zinc-blende TiC (space group F-43m), (110) surface, 6.7 Å film by DFT (PBEsol) => surface formation energy 2.1 J m-2; vs experimental value: TiC (Fm-3m): mean surface energy = 1.19 J/m² (face)
rubidium fluoride, film, in (001) orientation,, roughly 11 Å in thickness, outermost Rb sites occupied by K by HSE06 hybrid DFT => calculated E_g 6.8 eV
SnSi5 (space group Cm, no. 8) by LAK => calculated widest band gap in the vicinity of the Fermi level 0.823 eV, calculated gap between the highest occupied and lowest unoccupied levels 0.823 eV
indium bismuthide(10-10) surface (space group P63/mmc, no. 194), thickness t = 3.6 Å by DFT-LDA (remark: doubtful) => DOS within ~0.2 eV of E_F 0.513 states/eV per atom
ordered Mg0.5Zn0.5O(10-10) surface (space group R-3m, no. 166), thickness t = 5.3 Å by PBE+D3 => ionization energy 4.9 eV
AuAg(010) surface (space group Pmmn, no. 59), thickness t = 6.1 Å by EAM (force field) => surface formation energy 1.0 J m-2
Ge2N2O(010) surface (space group Cc, no. 9), thickness t = 8.1 Å by HSE06@PBE => electron affinity (EA) 4.4 eV
Zr2Ti3Nb (space group P-6m2, no. 187) by PET-OMAD-S (machine-learned potential) (remark: doubtful: the cell and its end members may not have kept one structure) => ZrTi2–ZrNb2 mixing energy (P-6m2 endmembers as reference) 7.464 meV atom⁻¹
KCu4S3 (space group P4/mmm, no. 123), Se incorporated on the S sublattice (8-fold site), sublattice concentration 1/12 by SevenNet-l3i5 (machine-learned potential) => substitution energy 0.1 eV
RhCo (space group P-6m2, no. 187) by DFT-LDA => DOS within ~0.2 eV of E_F 1.478 states/eV per atom, Fermi velocity averaged over the Fermi surface 3.023 10⁵ m/s, DOS spin polarization near E_F 13.18 %, largest local spin magnetic moment μ_spin 1.694 μB
silicon carbide (space group P-6m2, no. 187), neutral antisite Si on the C sublattice (site 1 of 2), 36 atoms/cell by rev-vdW-DF2 => average nearest-neighbor outward relaxation at the defect site -0.053 Å, largest host-atom relaxation distance 0.794 Å
HfTiO4 (space group Pmmm) by r2SCAN meta-GGA => heat of formation -3.6 eV atom⁻¹; vs experimental value: HfTiO4 (orthorhombic alpha-PbO2 type, disordered, Pbcn): formation enthalpy = -2034 kJ/mol, or -3.513 eV/atom (powder, 298 K, oxide-melt solution calorimetry with tabulated oxide enthalpies)
Fe3O4 (space group Fd-3m), Ni substituting for Fe (4-fold site), 1 in 12 by DFT (PBEsol) (remark: not the ground state) => a-axis length 8.050 Å, average distance from the dopant site to its 4 nearest neighbors 1.911 Å, relative change in mean atomic volume -0.477 %
PtCu2 (space group Immm, no. 71) by r2SCAN meta-GGA (remark: doubtful: it includes the strain energy of another functional's geometry) => heat of formation -0.1 eV atom⁻¹
ordered GaP0.8As0.2 (space group Cm, no. 8) by DFT (PBE) => calculated E_g 1.2 eV; vs experimental value: GaP0.8As0.2 (alloy, F-43m): band gap = 2.06 eV (polycrystal, indirect, photovoltaic and luminescence)
In6AlAs7 (space group I-4m2, no. 119) by DFT (PBEsol) => a-axis length 4.266 Å, cell length c 42.08 Å
Al2CS (space group R3m), (11-20) surface, 10.4 Å film by PBE+D2 => electron affinity (EA) 3.8 eV
WTiS2Te2 (space group P-6m2), neutral Ti-on-Te antisite, 24-atom cell, from the pure elements by PBE+D3(BJ) => ΔE_f 1.0 eV
ordered Sn0.5Si0.5O2 (space group P-421m, no. 113), neutral antisite Sn on the Si sublattice, 24 atoms per supercell, pure elements as reference by SevenNet-0 (machine-learned potential) => ΔE_f 3.3 eV
ordered W0.5Mo0.5N (space group P3m1, no. 156), neutral vacant N site (site 3 of 4), 32 atoms per supercell, pure elements as reference by PET-OMAD-S (machine-learned potential) => ΔE_f 1.3 eV
ordered Mg0.5Hg0.5Te(11-20) surface (space group R3m, no. 160), thickness t = 6.9 Å by HSE06@PBE => ionization energy 5.7 eV
SrNb3O6 (space group R3m), Y substituting for Sr, 1 in 7 by DFT (PBE) => DOS within ~0.4 eV of E_F 0.441 states/eV per atom
ZrHO (space group F-43m) by DFT (PBE) => ZrH2–ZrO2 mixing energy (Fm-3m endmembers as reference) 220.0 meV atom⁻¹
BiSb3Se2Te4 (space group Cm, no. 8) by MACE-MPA-0 (machine-learned potential) => lowest optical phonon frequency at Γ (imaginary shown as negative) 38.58 cm⁻¹